Calculated properties

compound & space group & case & measured & theory & remark & result \\
\hline
H4 In1 Li4 & I4/m, No. 87 & - & - & DFT (PBEsol) & - & N(E) within ~0.2 eV of E$_F$ 0.103 states/eV per atom \\
MgZnO2 & P-4m2 & +2.4% biaxial strain in the (100) plane & MgZnO2 (alloy, P63mc): band gap 4.5 eV (film) & GW (G0W0 from PBE) & - & calculated minimum direct band gap 3.316 eV \\
PdNiGe2 & P21/m & +4.5% biaxial strain in the (010) plane, other dimensions held & - & PET-OMAD-S (machine-learned potential) & - & energy difference ΔE with respect to the unstrained lattice 47.77 meV/atom; avg. in-plane stress (+ = tension) 10.61 GPa \\
Mg1 O3 Zn2 & Cm, No. 8 & - & - & DFT-LDA & - & cell volume per atom 11.5 Å3/atom \\
TaMoS4 & P-6m2 & - & - & PBE+D3(BJ) & - & unit cell dimension a 3.228 Å; cell length c 11.99 Å; ρ 6.214 g/cm³; ⟨d$_{NN}$⟩ 2.434 Å \\
Ba2 O6 Pb1 Zr1 & P4/mmm, No. 123 & at 8 GPa & - & DFT (PBEsol) & - & cell volume per atom 14.4 Å3/atom \\
As2 Na1 Sn2 & R$\bar{3}$m, No. 166 & - & - & DFT-LDA & - & N(E) within ~0.2 eV of E$_F$ 0.324 states/eV per atom \\
B1 Hf1 W1 & P3m1, No. 156 & - & - & PET-OMat-S (machine-learned potential) & - & enthalpy of formation -0.25 eV atom⁻¹ \\
GaAlO3 & Cm & -4.5% biaxial strain in the (001) plane & - & PET-OMAD-S (machine-learned potential) & - & cell volume per atom 9.4 Å3/atom \\
rocksalt PbTe & - & -0.5% biaxial strain in the (001) plane & unstrained PbTe (Fm-3m): volume 33.90 Å³/atom (diffraction) & PET-OMat-S (machine-learned potential) & - & cell volume per atom 35.2 Å3/atom \\
Li2MnN2 & P-3m1 & - & - & SevenNet-l3i5 (machine-learned potential) & - & enthalpy of formation -0.47 eV atom⁻¹ \\
Co1 Sb2 Te4 & - & sheet & - & DFT (PBEsol) & doubtful & N(E) within ~0.2 eV of E$_F$ 0.496 states/eV per atom \\
Ag3 Ni3 Sn2 & Pmm2, No. 25 & - & - & DFT (PBE) & - & unit cell dimension a 4.457 Å; b-axis lattice constant 5.687 Å; cell length c 5.114 Å; ρ 9.442 g/cm³; ⟨d$_{NN}$⟩ 2.689 Å \\
Cd1 Mg1 O3 Zn1 & Cm, No. 8 & at 12 GPa & - & DFT (PBEsol) & - & first-shell Mg bond distance (max.) 1.915 Å; change in cell volume -7.890 % \\
La1 P4 Sr2 Ta1 & C2/m, No. 12 & - & - & DFT (PBEsol) & - & N(E) within ~0.2 eV of E$_F$ 0.208 states/eV per atom \\
Co1 Fe3 & Pmm2, No. 25 & on the lattice of Ru3Co & - & DFT (PBE) & - & N(E) within ~0.2 eV of E$_F$ 0.627 states/eV per atom; average band velocity magnitude at E$_F$ 3.765 10⁵ m/s; electron spin polarization in an energy window around E$_F$ -38.32 %; maximum local spin moment 2.752 μB \\
GaBN2 & Pmm2 & - & - & r2SCAN+rVV10 & - & cell volume per atom 11.1 Å3/atom \\
B2 TiRu & Pm-3m & +3.6% biaxial strain in the (111) plane & - & MACE-MPA-0 (machine-learned potential) & without LO-TO splitting & maximum zone-center phonon frequency (no LO-TO splitting) 217 cm^-1 \\
C4 Si3 Zr1 & P3m1, No. 156 & - & - & DFT (PBEsol) & - & electron effective mass 1.30 mₑ \\
Al4 As4 Cd1 S1 & R3m, No. 160 & - & - & r2SCAN meta-GGA & - & ρ 3.941 g/cm³; ⟨d$_{NN}$⟩ 2.432 Å; unit cell dimension a 4.028 Å; cell length c 49.66 Å; avg. NN distance at the Al site (4 neighbors) 2.448 Å \\
Al1 O3 Sc1 & C2/c, No. 15 & at 4 GPa & - & r2SCAN meta-GGA & - & calculated minimum direct band gap 4.550 eV \\
CsCl-type TaMo & - & +3.6% shear strain between [001] and [110] & - & DFT (PBE) & without LO-TO splitting & maximum zone-center phonon frequency (no LO-TO splitting) 225 cm^-1 \\
Co1 Fe2 Mn1 & Imm2, No. 44 & - & - & r2SCAN meta-GGA & doubtful: it includes the strain energy of another functional's geometry & enthalpy of formation 0.01 eV atom⁻¹ \\
S4 Ti1 Zr1 & P2$_1$2$_1$2, No. 18 & - & - & r2SCAN+rVV10 & - & enthalpy of formation -1.62 eV atom⁻¹ \\